DFT-r2SCAN predicts that a (100) slab of Ca2In (space group Pnma) has a r2SCAN E_ads(H2O, molecular) of -0.96 eV.

DFT-r2SCAN predicts that TiGeSi (space group Fdd2) (slab: large) has a meta-GGA (r2SCAN) adsorption energy for *F of -1.427 eV.

DFT-HSE06 gives Ag2BeSnS4 (space group I-42m) a p-type Fermi surface complexity factor calculated with the HSE06 hybrid functional of 2.5, a smallest principal hole effective mass (HSE06) of 0.72 m_e, a maximum effective mass of holes over all directions with the HSE06 hybrid functional of 0.98 m_e, a minimum vertical separation between the two highest valence bands near the VBM (HSE06) of 0.01 eV, an assured p-type complexity factor at the HSE06 level of 2.5 and an assured HSE06 hole DOS effective mass of 1.59 m_e.

DFT-HSE06 predicts that PbHfO3 (space group Amm2) has a calculated min. direct gap of 3.94 eV. In the lab, PbHfO3 (perovskite, Pbam) shows a band gap of 3.4 eV (optical measurement).

r2SCAN+rVV10 predicts that Ge3SbTe6 (space group P21/m) has a shear elastic modulus of 14 GPa and an E of 35 GPa.

DFT-r2SCAN predicts that a (331) slab of Y2AgTl (space group Fm-3m) has a WF of 3.40 eV.

DFT-r2SCAN predicts that the point defect Zn_i in NiCu15 (space group P-6m2) (remark: with one Cu atom pushed out of its site) has an insertion voltage for a single Zn atom of -1.48 V and a change in cell volume induced by one extra zinc atom of 23.7 Å3.

vdW-DF-cx predicts that 1T-PtTe2 has a net spin moment of 0.00 μB/atom.

DFT-r2SCAN predicts that a (01-12) slab of Ba3SrNb2O9 (space group P-3m1) has an ionization potential (IP) of 5.13 eV.

DFT-r2SCAN predicts that NeCu64 (space group Fm-3m) (no spin) has a formation energy from the elements of 0.10 eV atom⁻¹.

r2SCAN+rVV10 gives the (110) surface of Sc2S (space group P4/nmm) a surface energy of 1.06 J/m².

DFT-r2SCAN gives a (011) slab of BaTeS3 (space group Pnma) an ionization potential (IP) of 5.07 eV.

DFT-r2SCAN gives a (11-22) slab of Zr3Ti2Ge3 (space group P63/mcm) a WF of 3.76 eV.

DFT-r2SCAN gives Ge at infinite dilution in Cu24Al7Ge (space group Imm2) a dissolution energy of the dopant of 0.23 eV, a dopant solution energy at the solubility limit of 0.23 eV, a volume change per dopant atom of 1.3 Å3 and a binding energy of the impurity-vacancy pair of 0.19 eV.

DFT-r2SCAN gives the (102) surface of Cu2InBS4 (space group I-4) a surface energy of 0.48 J/m².

r2SCAN+rVV10 gives NaInW2O8 (space group P2/c) a net spin moment of 0.00 μB/atom.